InGa2NSb2 (space group Cm) | DFT (r2SCAN) (remark: without LO-TO splitting) | top optical phonon 562 cm⁻¹
HgAsAlSeTe3 (space group P1) | PET-OMAD-S (machine-learned potential) | volume 30 Å³ per atom
La2In3Ge (space group Pmm2) | DFT (PBEsol) | lowest optical phonon at the zone centre (negative if imaginary) -48.63 cm⁻¹
Ag2In (space group Cmcm), ε_biax = -0.75% in the (001) plane | DFT (r2SCAN) (remark: doubtful: the k-mesh, or the interpolation on it, may be too coarse) | lowest optical phonon at the zone centre (negative if imaginary) 61.51 cm⁻¹
primitive-mixed CuAu Cu2ZnSnS4, ε_biax = -3.6% in the (001) plane | DFT (LDA) | density of states within about 0.2 eV of the Fermi level 0.052 states/eV per atom | energy relative to the unstrained cell 15.93 meV/atom | mean in-plane stress, positive in tension -3.855 GPa
K2SeS (space group P63mc) | DFT (LDA) | mean electron mass 0.47 electron masses
chalcopyrite CuGaTe2 (space group I-42d), +2% [100] uniaxial strain | DFT (PBEsol) | lowest optical phonon at the zone centre (negative if imaginary) 55.82 cm⁻¹
V2Mn3Al (space group P4/mmm) | PET-OMat-S (machine-learned potential) | energy of formation -0.3 eV per atom
chalcopyrite CuInS2, ε_biax = -3% in the (001) plane | vdW-DF-cx | volume 21 Å³ per atom [lab value: unstrained CuInS2 (I-42d): volume = 21.22 Å³/atom (diffraction)]
Ag2InGaTe4 (space group I-42m) | HISS | mean electron mass 0.10 electron masses
In2Ga2S2TeSe (space group Pm) | DFT (PBEsol) | volume 24 Å³ per atom
Ni3NCl2I (space group Pm) | hybrid DFT (HSE06) (remark: doubtful) | net moment 0.0 μB per atom
TiAuNiAl (space group F-43m) | hybrid DFT (HSE06) | density of states within about 0.2 eV of the Fermi level 0.413 states/eV per atom | mean Fermi velocity 5.404 10⁵ m/s
In4GaAlAs6 (space group P3m1) | DFT (PBEsol) | volume 26 Å³ per atom
Mg2YN (space group R-3m) | DFT (PBEsol) | lowest optical phonon at the zone centre (negative if imaginary) 44.16 cm⁻¹
Al3PSb2 (space group P3m1) | LAK | theoretical band gap 0.6 eV
Ba2LiO2Br (space group R-3m), on the lattice of Sr2LiO2Br | hybrid DFT (HSE06) | theoretical smallest direct gap 5.386 eV
Rb2VCl3F (space group Immm) | DFT (r2SCAN) (remark: not the ground state) | hole mass (harmonic mean over directions) 2.614 m_e | largest spin moment on one atom 2.410 μB
VTe2 (space group P-3m1) | r2SCAN+SOC | net moment 0.4 μB per atom
LiNi (space group R-3m), lattice fixed to that of MgNi | vdW-DF-C09 | spin polarisation near the Fermi level -34.11 % | largest spin moment on one atom 0.132 μB
Cu2CdPbS2Se2 (space group C2), shear strain of +1.2% between the [010] and [100] directions | HSE03 | energy relative to the unstrained cell 0.338 meV/atom | shear stress 0.379 GPa
NbW2S4 (space group C2/m) | DFT (r2SCAN) | volume 17 Å³ per atom
Ti3Co2Cu (space group P4/mmm) | DFT (PBEsol) | density of states within about 0.4 eV of the Fermi level 1.189 states/eV per atom | largest spin moment on one atom 0.000 μB
CoAu2AgIn (space group P3m1) | DFT (PBEsol) (remark: without LO-TO splitting) | top optical phonon 217 cm⁻¹